Computed values

Formula & Space group & Case & Theory & Remark & Result & expt. \\
\hline
InSnCrF$_6$ & No. 143 & - & r2SCAN+rVV10 & doubtful & total magnetic moment per atom 0.33 μB/atom & - \\
Au$_2$SbAsS$_4$ & No. 1 & -3% biaxial strain in the (010) plane, other dimensions held & PBEsol & without LO-TO splitting & maximum zone-center phonon frequency (no LO-TO splitting) 415 1/cm & - \\
ordered BaTe$_{0.25}$Se$_{0.75}$ & No. 166 & - & AM05 & - & electron band mass 0.41 m_0 & - \\
HfTaNbC$_2$ & No. 44 & -1% biaxial strain in the (001) plane & r2SCAN & - & distance from Ta to its farthest first-shell neighbor 2.173 Å; lattice strain perpendicular to the (001) planes 0.657 % & - \\
ScAgZnSn & No. 47 & - & r2SCAN & without LO-TO splitting & maximum zone-center phonon frequency (no LO-TO splitting) 242 1/cm & - \\
SnC & No. 136 & - & PBEsol & without LO-TO splitting & maximum zone-center phonon frequency (no LO-TO splitting) 682 1/cm & - \\
BaBiS3 & Imma & - & HSE06 & - & ΔE$_f$ -0.93 eV/atom & - \\
NbCrN & P4/nmm & +4.5% shear strain between [100] and [001] & SevenNet-0 (machine-learned potential) & - & softest optical mode frequency at q = 0 (negative if unstable) 81.94 1/cm & - \\
CoMnO$_3$ & No. 146 & - & SOGGA & - & total magnetic moment per atom 0.40 μB/atom & CoMnO3 (ilmenite, R-3): saturation moment per atom 0.14 μB (approximate, per formula unit) \\
SrIn$_2$S$_4$ & No. 97 & - & PBEsol & - & calculated minimum direct energy gap 2.245 eV & - \\
ordered W$_{0.5}$Mo$_{0.5}$Ru & No. 47 & - & HSE06 & without LO-TO splitting & maximum zone-center phonon frequency (no LO-TO splitting) 226 1/cm & - \\
cubic BaF$_2$ & No. 225 & -0.8% biaxial strain in the (110) plane & PBEsol & without LO-TO splitting & maximum zone-center phonon frequency (no LO-TO splitting) 249 1/cm & unstrained BaF2 (fluorite, Fm-3m): highest zone-centre phonon 240.9 cm⁻¹ (single crystal, 300 K, Raman spectroscopy) \\
MgCd$_5$Te$_6$ & No. 146 & - & PBEsol & - & cell volume per atom 34.0 A^3/atom & - \\
Mn6SSe2Te3 & Pm & on the lattice of Mg6SSe2Te3 & r2SCAN & - & average nearest-neighbour interatomic distance 2.594 Å; average Mn-site bond length (4 nearest neighbors) 2.669 Å & - \\
W$_5$Mo & No. 65 & - & r2SCAN & - & density of states within about 0.4 eV of the Fermi energy 0.456 states/eV per atom & - \\
LaCd$_5$ & No. 191 & on the lattice of LaAg5 & PBEsol & - & (ρλ)_c 14.25 10⁻¹⁶ Ω m² & - \\
CuInCl$_4$ & No. 82 & - & vdW-DF-cx & - & cell volume per atom 25.3 A^3/atom & - \\
Ba$_2$MgS$_3$ & No. 164 & - & PET-MAD-S 1.6 (machine-learned potential) & - & softest optical mode frequency at q = 0 (negative if unstable) 67.64 1/cm & - \\
HgScAu$_2$Si$_2$ & No. 187 & +1.5% biaxial strain in the (0001) plane & PET-OMAD-S (machine-learned potential) & - & cell volume per atom 18.1 A^3/atom & - \\
B$_3$PAsSb & No. 156 & at 8 GPa & HSE06 & - & calculated E$_{gap}$ 0.99 eV & - \\
antifluorite Mg$_2$C & - & +2.25% biaxial strain in the (110) plane & PBEsol & - & strain-induced change in total energy 8.829 meV/atom; mean in-plane normal stress in the tension-positive convention 4.548 GPa & - \\
Cu$_3$In$_4$ & No. 65 & - & HSE06 & - & density of states within about 0.2 eV of the Fermi energy 0.277 states/eV per atom & - \\
WMoSi2 & P21/m & - & r2SCAN & - & cell volume per atom 14.0 A^3/atom & - \\
InGaSSe2 & Cc & - & PET-MAD-S 1.6 (machine-learned potential) & - & cell volume per atom 26.4 A^3/atom & - \\